compound; symmetry; system; theory; remark; result; observed
rhombohedral V2TiC2; R-3m; -; TM; -; average volume per atom 10.5 Å³/atom; -
orthorhombic MnO (manganese monoxide); Cmc21; -3% biaxial strain in the (001) plane, other dimensions held; HSE06; -; "highest zone-center phonon frequency of the computed cell 550.1 cm^-1; largest local spin magnetic moment μ_spin 4.144 Bohr magnetons; energy relative to the unstrained structure 19.63 meV/atom; mean in-plane normal stress in the tension-positive convention -8.218 GPa"; unstrained MnO (Fm-3m): ordered moment = 5 μB (for Mn, neutron diffraction)
rhombohedral WRbCs2O3F3; R3; -; PBEsol; -; "stiffness matrix element C44 19.35 GPa; highest zone-center phonon frequency of the computed cell 902.7 cm^-1; alloy formation enthalpy from the R3 parent compounds Rb3WO3F3 and Cs3WO3F3 -19.15 meV/atom; Voigt-Reuss-Hill Poisson ratio ν_VRH 0.315; polycrystalline P-wave velocity 3.168 km/s; speed of sound (shear waves, polycrystal) 1.645 km/s"; -
orthorhombic MoRuCN; Amm2; -; PET-OMat-S (machine-learned potential); without LO-TO splitting; maximum zone-center phonon frequency (no LO-TO splitting) 668 cm^-1; -
HfTi2S3; P-62c; -; PET-OMAD-S (machine-learned potential); -; formation energy -1.64 eV atom⁻¹; -
monoclinic SnGe3Se3Te; Pm; -; LDA; -; computed electronic band gap 0.50 eV; -
monoclinic Lu2C3N6; C2/m; -; PBEsol; -; average volume per atom 11.8 Å³/atom; Lu2C3N6 (R32): volume = 15.16 Å³/atom (293 K, diffraction)
monoclinic Sn6S5Te; C2/m; -; r2SCAN-L; doubtful: it includes the strain energy of another functional's geometry; formation energy -0.39 eV atom⁻¹; -
orthorhombic LuTaO4 (lutetium orthotantalate); Cmc21; -; r2SCAN; -; low-frequency dielectric constant 25.7; LuTaO4 (M'-type fergusonite, P2/a, P2/c): static permittivity = 16.2 (ceramic, 300 K, infrared reflectivity fit)
Mg2PtCu; P4/mmm; -; HSE06; -; formation energy -0.56 eV atom⁻¹; -
tetragonal TiSiO4 (titanium orthosilicate); I41/a; -; PBEsol; without LO-TO splitting; maximum zone-center phonon frequency (no LO-TO splitting) 890 cm^-1; -
monoclinic Ge2Si3C3; Pm; -; LDA; -; formation energy 0.27 eV atom⁻¹; -